First-principles data

orthorhombic Al1 In1 Sb2 in Pmc2$_1$, no. 26 by HSE06@PBE => computed minimum direct energy gap 1.173 eV
Ag2Au7Sn2Bi in P3m1, on the lattice of Ag2Cu7Sn2Bi by DFT-PBE => average distance from each atom to its closest neighbor 2.732 Å, mean distance between the gold site and the 14 closest atoms 2.958 Å
rhombohedral As1 In2 Sb1 in R3m, no. 160, uniaxial strain ∥ [1$\bar{1}$00]: +1% by DFT-PBEsol => E$_{strain}$ 0.449 meV/atom, σ (uniaxial, tension positive) 0.500 GPa
trigonal C2 Ge1 Ta1 in P3m1, no. 156 by DFT-PBE => calculated density 8.691 g/cm³, average distance from each atom to its closest neighbor 2.034 Å, length of lattice vector a 3.314 Å, lattice constant c 16.73 Å, mean distance between the germanium site and the 4 closest atoms 2.018 Å
monoclinic B2 C3 Hf2 Ti3 in Cm, no. 8, +1% biaxial strain in (010), no Poisson relaxation by DFT-PBE => electronic density of states near the Fermi level (within about 0.2 eV) 0.314 states/eV per atom, E$_{strain}$ 3.310 meV/atom, half-trace of the in-plane stress tensor (compression negative) 5.067 GPa
rhombohedral Hf1 W1 in R$\bar{3}$m, no. 166 by DFT-PBE => electronic density of states near the Fermi level (within about 0.2 eV) 1.330 states/eV per atom, average band velocity magnitude at E$_F$ 4.586 10⁵ m/s
YAH (yttrium monoaluminate), P = 4 GPa by DFT-PBEsol => atomic volume 11.4 Å^3/atom; vs experiment: YAlO3 (P63/mmc) at ambient pressure: volume 12.34 Å³/atom (diffraction)
hexagonal Co3 Fe1 in P$\bar{6}$m2, no. 187 by DFT-PBEsol (remark: doubtful: it includes the strain energy of another functional's geometry) => enthalpy of formation 0.06 eV atom⁻¹
TiSi2O6 in C2, -1.6% biaxial strain in the (001) plane by rigid-ion Morse (force field) => E$_{strain}$ 1.568 meV/atom, half-trace of the in-plane stress tensor (compression negative) -1.140 GPa
tetragonal Cu1 O2 Zn1 in P4/nmm, no. 129 by WC => computed band gap E$_g$ 0.00 eV
tetragonal N2 Nb1 Ti1 in P4/mmm, no. 123, +1% (100) biaxial strain by MS2 => electronic density of states near the Fermi level (within about 0.2 eV) 0.442 states/eV per atom, average band velocity magnitude at E$_F$ 8.066 10⁵ m/s
HfZrTi2NbN5 in Imm2, -1% uniaxial strain along [010] by DFT-r2SCAN => electronic density of states near the Fermi level (within about 0.2 eV) 0.404 states/eV per atom, E$_{strain}$ 2.094 meV/atom, σ (uniaxial, tension positive) -5.995 GPa
O3-NaRhO$_2$, +3% biaxial strain in (0001), no Poisson relaxation by HSE06@PBE => computed minimum direct energy gap 3.163 eV; vs experiment: unstrained NaRhO2 (R-3m): band gap 1.8 eV (298 K, UV-vis diffuse reflectance)
trigonal C4 Pb1 Si3 in P3m1, no. 156 by HSE06@PBE => computed minimum direct energy gap 1.943 eV
tetragonal perovskite lead titanium oxide, +0.8% (001) biaxial strain by revTPSS => E$_{strain}$ 1.168 meV/atom, half-trace of the in-plane stress tensor (compression negative) 2.349 GPa
monoclinic Hg3 Mg3 S1 Se5 in Cm, no. 8 by DFT-PBEsol => computed minimum direct energy gap 0.166 eV
tetragonal Ca2 I3 P1 Sn1 in P4/mmm, no. 123 by PET-OMat-S (machine-learned potential) => atomic volume 34.5 Å^3/atom
trigonal In1 N3 Sc2 in P$\bar{3}$m1, no. 164, +2% biaxial strain in (10$\bar{1}$0), no Poisson relaxation by DFT-r2SCAN => static dielectric constant κ 53.3
ScAlO3 in R3c, -1.2% uniaxial strain along [0001] by DFT-PBEsol (remark: without LO-TO splitting) => highest optical phonon frequency at Γ 709 cm⁻¹
orthorhombic Ba1 O6 Sr1 Zr2 in Amm2, no. 38, +1.6% (100) biaxial strain by MACE-MPA-0 (machine-learned potential) => E$_{strain}$ 6.747 meV/atom, half-trace of the in-plane stress tensor (compression negative) 4.204 GPa
trigonal CdS (cadmium(II) sulfide) in P3m1, no. 156, -1.5% (0001) biaxial strain by DFT-r2SCAN => electron effective mass 0.15 m_e; vs experiment: unstrained CdS (P63mc): electron mass 0.2 m_e (300 K)
tetragonal Hf1 O5 W1 in I4mm, no. 107 by DFT-r2SCAN (remark: doubtful) => m$_h$* (harmonic average over directions) 1.583 m_e
SnSi2Ge3 in Cc by PBE+SOC => m$_h$* (harmonic average over directions) 0.096 m_e
monoclinic Co1 Pd2 Rh1 in C2/m, no. 12 by DFT-PBEsol => electronic density of states near the Fermi level (within about 0.2 eV) 1.327 states/eV per atom, average band velocity magnitude at E$_F$ 2.899 10⁵ m/s, degree of spin polarisation around E$_F$ -32.06 %, largest on-site spin moment 2.040 μ_B
rock-salt YN in Fm-3m by DFT-PBEsol (remark: without LO-TO splitting) => highest optical phonon frequency at Γ 185 cm⁻¹
HfS$_3$ (hafnium trisulphide), isolated sheet by DFT-PBE => VBM depth below vacuum 6.15 eV
ScVAlAs in Pm, +1.12% shear strain between [100] and [010] by PET-OMat-S (machine-learned potential) => E$_{strain}$ 0.339 meV/atom, tangential stress 0.570 GPa
monoclinic TiBr$_4$ (titanium(IV) bromide) in C2/c, no. 15 by r2SCAN+D3(BJ) => electron effective mass 4.26 m_e
SiC3 in Imm2, +3% uniaxial strain along [100] by GFN1-xTB (tight binding) => atomic volume 8.5 Å^3/atom
orthorhombic Ge1 Si11 in Pmm2, no. 25 by GFN1-xTB (tight binding) => electron effective mass 0.36 m_e
orthorhombic Co3 Fe2 Ni2 Pd1 in Pmm2, no. 25 by MACE-MPA-0 (machine-learned potential) => VRH shear modulus G 85.52 GPa, Young's modulus (Voigt–Reuss–Hill average) 221.9 GPa, Poisson's ratio (Hill) 0.297, polycrystalline longitudinal sound velocity 5.767 km s⁻¹, transverse wave speed c$_T$ in a polycrystalline solid 3.098 km s⁻¹, Debye temperature (elastic) 450.6 K
Ga2 S1 Se1, isolated sheet by MACE-MPA-0 (machine-learned potential) => mean in-plane stiffness (2D Young's modulus) 66.86 N/m